Calculated properties

crystal  symmetry  case  theory  result  experimental value
Li<sub>4</sub>Mg intermetallic  C2/m  +1.5% (001) biaxial strain  PBEsol  average DOS within approximately ±0.2 eV of the Fermi level 0.504 states/eV per atom; energy relative to the unstrained structure 0.683 meV atom⁻¹; mean biaxial stress (tension positive) 0.553 GPa  -
PbO  Fm-3m  -  PBEsol  volume per atom 17.4 Å^3/atom  PbO (P4/nmm): volume = 19.84 Å³/atom (diffraction)